[DFT (PBEsol)] AgInI4 (space group I-4), at 3 GPa (remark: doubtful): orientationally averaged electronic relative permittivity ε_r,∞ = 6.213, polarization-averaged long-wavelength refractive index = 2.493
[r²SCAN+D3(BJ)] Ga2AgNaS4 (space group I-42m, no. 121): orientationally averaged electronic relative permittivity ε_r,∞ = 5.135, polarization-averaged long-wavelength refractive index = 2.266
[N12] Ba2H2Br3Cl (space group Pm, no. 6): orientationally averaged electronic relative permittivity ε_r,∞ = 3.182, polarization-averaged long-wavelength refractive index = 1.784
[DFT (PBEsol)] cubic TaKO3, [001], [110] shear strain component = +3.6%: orientationally averaged electronic relative permittivity ε_r,∞ = 5.467, polarization-averaged long-wavelength refractive index = 2.338 [experiment: unstrained TaKO3 (Pm-3m): electronic permittivity 4.592; unstrained TaKO3 (cubic perovskite, Pm-3m): refractive index 2.24 (single crystal, paraelectric phase)]
[DFT (PBEsol)] Mo2AlInO8 (space group P-3m1, no. 164): orientationally averaged electronic relative permittivity ε_r,∞ = 3.687, polarization-averaged long-wavelength refractive index = 1.920, Δn (n_e − n_o) = -0.097
[r²SCAN+D3(BJ)] alpha-Si3N4, (11-20)-plane biaxial strain: +3%: orientationally averaged electronic relative permittivity ε_r,∞ = 4.089, polarization-averaged long-wavelength refractive index = 2.022 [experiment: unstrained Si3N4 (phase not stated): electronic permittivity 4; unstrained Si3N4 (α, P31c): refractive index 2.1 (single crystal)]
[DFT (PBEsol)] CdMgSi2As4 (space group I-4, no. 82) (remark: doubtful): orientationally averaged electronic relative permittivity ε_r,∞ = 11.90, polarization-averaged long-wavelength refractive index = 3.450
[r²SCAN+D3(BJ)] Zn2Cu4Si2Se5S3 (space group P1, no. 1) (remark: doubtful): orientationally averaged electronic relative permittivity ε_r,∞ = 7.435, polarization-averaged long-wavelength refractive index = 2.727
[DFT (r2SCAN)] Ba2O8IBr3 (space group C2, no. 5): orientationally averaged electronic relative permittivity ε_r,∞ = 3.309, polarization-averaged long-wavelength refractive index = 1.819
[DFT (PBEsol)] Sb2O2S (space group C2/c, no. 15) (remark: doubtful): orientationally averaged electronic relative permittivity ε_r,∞ = 8.832, polarization-averaged long-wavelength refractive index = 2.972
[SG4] CaSr3SO3 (space group Pm-3m, no. 221): orientationally averaged electronic relative permittivity ε_r,∞ = 4.388, polarization-averaged long-wavelength refractive index = 2.095, Δn (n_e − n_o) = 0.000
[r²SCAN+D3(BJ)] Y2CaO4 (space group Cmcm, no. 63): orientationally averaged electronic relative permittivity ε_r,∞ = 3.853, polarization-averaged long-wavelength refractive index = 1.963
[DFT (r2SCAN)] RhRbCs2Cl6 (space group Fm-3m, no. 225), [110], [001] shear strain component = +3%: orientationally averaged electronic relative permittivity ε_r,∞ = 2.916, polarization-averaged long-wavelength refractive index = 1.708
[DFT (PBEsol)] ZnMgBa6O8 (space group R32, no. 155): orientationally averaged electronic relative permittivity ε_r,∞ = 4.347, polarization-averaged long-wavelength refractive index = 2.085, Δn (n_e − n_o) = 0.013
[DFT (r2SCAN)] AlSrCsI6 (space group P312, no. 149): orientationally averaged electronic relative permittivity ε_r,∞ = 3.038, polarization-averaged long-wavelength refractive index = 1.743, Δn (n_e − n_o) = -0.110
[DFT (PBEsol)] chalcopyrite CuBSe2 (space group I-42d), +3% uniaxial strain along [110] (remark: doubtful): orientationally averaged electronic relative permittivity ε_r,∞ = 9.952, polarization-averaged long-wavelength refractive index = 3.155
[DFT (r2SCAN)] CdCa3O4 (space group Cmmm, no. 65): orientationally averaged electronic relative permittivity ε_r,∞ = 3.887, polarization-averaged long-wavelength refractive index = 1.972
[DFT (PBEsol)] Ba4N2FBr (space group R-3m, no. 166) (remark: doubtful): orientationally averaged electronic relative permittivity ε_r,∞ = 5.533, polarization-averaged long-wavelength refractive index = 2.352
[DFT (PBEsol)] Tl2HgF2 (space group I4/mmm, no. 139) (remark: doubtful): orientationally averaged electronic relative permittivity ε_r,∞ = 5.855, polarization-averaged long-wavelength refractive index = 2.420
[EV93] V2Mg2O7 (space group C2/m, no. 12), (100)-plane biaxial strain: -1.5%: orientationally averaged electronic relative permittivity ε_r,∞ = 4.082, polarization-averaged long-wavelength refractive index = 2.020
[AM05] ordered Rb2Se0.5Te0.5 (space group R-3m, no. 166): orientationally averaged electronic relative permittivity ε_r,∞ = 3.374, polarization-averaged long-wavelength refractive index = 1.837, Δn (n_e − n_o) = 0.001
[DFT (LDA)] rock-salt TlBr (space group Fm-3m): orientationally averaged electronic relative permittivity ε_r,∞ = 6.020, polarization-averaged long-wavelength refractive index = 2.454, Δn (n_e − n_o) = 0.000 [experiment: TlBr (Pm-3m): electronic permittivity 5.4 (from n squared), refractive index 2.338 (infrared)]
[DFT (PBEsol)] Zn3AgKS4 (space group Cm, no. 8) (remark: doubtful): orientationally averaged electronic relative permittivity ε_r,∞ = 5.972, polarization-averaged long-wavelength refractive index = 2.444
[DFT (r2SCAN)] Ba2Hf3S8 (space group C2/m): orientationally averaged electronic relative permittivity ε_r,∞ = 5.574, polarization-averaged long-wavelength refractive index = 2.361
[DFT (r2SCAN)] LuF3 (space group Pm-3m, no. 221), starting from the R-3c structure: orientationally averaged electronic relative permittivity ε_r,∞ = 1.942, polarization-averaged long-wavelength refractive index = 1.394, Δn (n_e − n_o) = 0.000 [experiment: LuF3 (Pnma): electronic permittivity 2.453 (along c, 295 K, polarized infrared reflectance), refractive index 1.525 (at 589 nm, only one index listed)]
[DFT (PBEsol)] SnInAlSrO6 (space group R3, no. 146): orientationally averaged electronic relative permittivity ε_r,∞ = 3.492, polarization-averaged long-wavelength refractive index = 1.869, Δn (n_e − n_o) = -0.191
[DFT (PBEsol)] HfK2Cl2I4 (space group C2/m, no. 12), uniaxial strain ε = -2.4% along [001]: orientationally averaged electronic relative permittivity ε_r,∞ = 4.048, polarization-averaged long-wavelength refractive index = 2.012
[DFT (PBEsol)] Be4Se3O (space group P-43m): orientationally averaged electronic relative permittivity ε_r,∞ = 6.193, average κ_L at room temperature = 34.61 W m-1 K-1, average lattice thermal conductivity of the isotopically pure crystal at room temperature = 38.67 W m-1 K-1, polarization-averaged long-wavelength refractive index = 2.489, Δn (n_e − n_o) = 0.000
[DFT (r2SCAN)] SnThK2Se4 (space group P2/m, no. 10): orientationally averaged electronic relative permittivity ε_r,∞ = 6.081, polarization-averaged long-wavelength refractive index = 2.466
[DFT (PBEsol)] Ta2BaSe6 (space group P-31m, no. 162) (remark: doubtful): orientationally averaged electronic relative permittivity ε_r,∞ = 12.16, polarization-averaged long-wavelength refractive index = 3.488
[DFT (r2SCAN)] InAsO4 (space group Cmmm, no. 65) (remark: doubtful): orientationally averaged electronic relative permittivity ε_r,∞ = 4.475, polarization-averaged long-wavelength refractive index = 2.115
[DFT (PBEsol)] InAgS2 (space group C2/m, no. 12) (remark: doubtful: it relaxed to a cell whose proportions differ from the given one's by over 8%): orientationally averaged electronic relative permittivity ε_r,∞ = 7.206, polarization-averaged long-wavelength refractive index = 2.684 [experiment: InAgS2 (chalcopyrite, I-42d): refractive index 2.5]